| compound | symmetry | case | expt. | functional | remark | top optical phonon [cm⁻¹] |
|---|---|---|---|---|---|---|
| ordered Hf<sub>0.5</sub>Zr<sub>0.5</sub>O<sub>2</sub> | P-4m2 | - | - | PBE+U | without LO-TO splitting | 634 |
| ordered Si<sub>0.5</sub>Ge<sub>0.5</sub> | P-3m1 | +1.2% biaxial strain parallel to (0001) | Si0.5Ge0.5 (diamond-type random alloy, Fd-3m): highest zone-centre phonon 490 cm⁻¹ (film, 300 K, Raman scattering) | GFN1-xTB (tight binding) | without LO-TO splitting | 408 |
| SrNdZnTaO6 | F-43m | - | - | MACE-MPA-0 (machine-learned potential) | not the ground state; without LO-TO splitting | 838 |
| CuTe | - | freestanding sheet, in-plane strain: +1.5%, biaxial | - | DFT-PBEsol | without LO-TO splitting | 207 |
| Ba2ZrSnO6 | P4/mmm | - | - | rigid-ion Morse (force field) | without LO-TO splitting | 839 |
| SiO2 | P3121 | - | highest zone-centre phonon 1157 cm⁻¹ (1.5 K, infrared reflectivity fit) | DFT-r2SCAN | without LO-TO splitting | 1163 |
| K<sub>2</sub>O<sub>6</sub>IBr | Cm | - | - | MACE-MPA-0 (machine-learned potential) | without LO-TO splitting | 783 |
| HfVCN | P4/mmm | - | - | SevenNet-l3i5 (machine-learned potential) | without LO-TO splitting | 614 |
| Pt5InAl | P4/mmm | - | - | PET-OMat-S (machine-learned potential) | without LO-TO splitting | 357 |
| defect chalcopyrite In<sub>2</sub>ZnSe<sub>4</sub> | - | - | - | PET-OMAD-S (machine-learned potential) | without LO-TO splitting | 213 |
| 1T-GeSe2 | P-3m1 | on the lattice of SnSe2 | - | rev-vdW-DF2 | without LO-TO splitting | 243 |
| ZrSe2 | P-3m1 | +1% uniaxial strain along [1-100] | - | MACE-MPA-0+D3(BJ) (machine-learned potential) | without LO-TO splitting | 226 |
| hcp Mg | P63/mmc | - | highest zone-centre phonon 7.23 THz (hcp, 290 K, Γ3+ mode, from force-constant fit to measured phonon data) | PBE+D3(BJ) | without LO-TO splitting | 280 |
| AlGa<sub>2</sub>P<sub>3</sub> | I-4m2 | -0.8% biaxial strain parallel to (001) | - | PET-MAD-S 1.6 (machine-learned potential) | without LO-TO splitting | 448 |
| Ru3Rh | P-6m2 | - | - | MACE-MPA-0 (machine-learned potential) | without LO-TO splitting | 228 |
| CoSe | P6<sub>3</sub>/mmc | pressure: 2 GPa | - | DFT-PBEsol | without LO-TO splitting | 259 |
| Al<sub>2</sub>LuLaO<sub>6</sub> | I-42m | - | - | SevenNet-0 (machine-learned potential) | without LO-TO splitting | 739 |
| half-Heusler PtTiGe | F-43m | -0.5% biaxial strain parallel to (111) | - | DFT-r2SCAN | without LO-TO splitting | 252 |
| VNbTa<sub>2</sub>Si<sub>4</sub> | Pmmm | - | - | PET-OMAD-S (machine-learned potential) | without LO-TO splitting | 400 |
| InScY<sub>2</sub>N<sub>4</sub> | Cm | +1% biaxial strain parallel to (001) | - | DFT-PBEsol | without LO-TO splitting | 583 |
| HfSeTe | - | freestanding sheet, in-plane strain: +4.8%, biaxial | - | PET-OMAD-S (machine-learned potential) | without LO-TO splitting | 188 |
| TaRhIrCo | Pmmm | - | - | PET-OMat-S (machine-learned potential) | without LO-TO splitting | 217 |
| Pb2WTeO8 | I-4 | - | - | SevenNet-0 (machine-learned potential) | without LO-TO splitting | 848 |
| hcp Cu | - | +3% (11-20) biaxial strain, out-of-plane dimension fixed | - | GFN1-xTB (tight binding) | without LO-TO splitting | 114 |
| tetragonal zircon VBiO<sub>4</sub> | - | pressure: 3 GPa | VBiO4 (I41/amd) at ambient pressure: highest zone-centre phonon 858 cm⁻¹ (Raman) | DFT-PBEsol | without LO-TO splitting | 878 |
| Pb2ZrTiO6 | Pmm2 | -0.5% biaxial strain in the (001) plane | - | DFT-PBEsol | without LO-TO splitting | 722 |
| PtMo | P-6m2 | -1% biaxial strain parallel to (0001) | - | PET-OMat-S (machine-learned potential) | without LO-TO splitting | 206 |
| ScCu2GaO4 | P-3m1 | +3% biaxial strain in the (0001) plane | - | DFT-r2SCAN | without LO-TO splitting | 743 |
| SnPbCa<sub>2</sub>F<sub>8</sub> | P4mm | - | - | SevenNet-l3i5+D3(BJ) (machine-learned potential) | without LO-TO splitting | 442 |
| AgZr<sub>3</sub> | Pm-3m | - | - | AM05 | without LO-TO splitting | 201 |
| K<sub>3</sub>As | Fm-3m | - | - | optB88-vdW | without LO-TO splitting | 127 |
| Al<sub>2</sub>GaAs<sub>3</sub> | Imm2 | - | - | DFT (LDA) | without LO-TO splitting | 365 |